NaSnN (P63mc): theory against experiment

### Lattice constant a
| source | value | notes |
|---|---|---|
| r²SCAN | 3.333 Å | calculated |
| r²SCAN+D3(BJ) | 3.317 Å | calculated |
| GGA-PBEsol | 3.321 Å | calculated |
| experiment | 3.331 Å | 220 K, diffraction |

### Volume
| source | value | notes |
|---|---|---|
| GGA-PBE | 18.02 Å³/atom | calculated |
| SevenNet-0 (machine-learned potential) | 18.01 Å³/atom | calculated |
| PET-OMAD-S (machine-learned potential) | 17.36 Å³/atom | calculated |
| r²SCAN+rVV10 | 17.19 Å³/atom | calculated |
| vdW-DF3-opt2 | 17.49 Å³/atom | calculated |
| MACE-MPA-0+D3(BJ) (machine-learned potential) | 17.19 Å³/atom | calculated |
| r²SCAN+D3(BJ) | 17.05 Å³/atom | calculated |
| DFT-LDA | 16.58 Å³/atom | calculated |
| PBEsol+D3(BJ) | 16.86 Å³/atom | calculated |
| r²SCAN | 17.43 Å³/atom | calculated |
| PET-MAD-S 1.6+D3(BJ) (machine-learned potential) | 17.03 Å³/atom | calculated |
| PET-OMat-S+D3(BJ) (machine-learned potential) | 17.28 Å³/atom | calculated |
| GGA-PBEsol | 17.33 Å³/atom | calculated |
| HSEsol | 16.97 Å³/atom | calculated |
| experiment | 17.44 Å³/atom | 220 K, diffraction |

### Lattice constant c
| source | value | notes |
|---|---|---|
| r²SCAN+D3(BJ) | 10.73 Å | calculated |
| r²SCAN | 10.86 Å | calculated |
| GGA-PBEsol | 10.88 Å | calculated |
| experiment | 10.892 Å | 220 K, diffraction |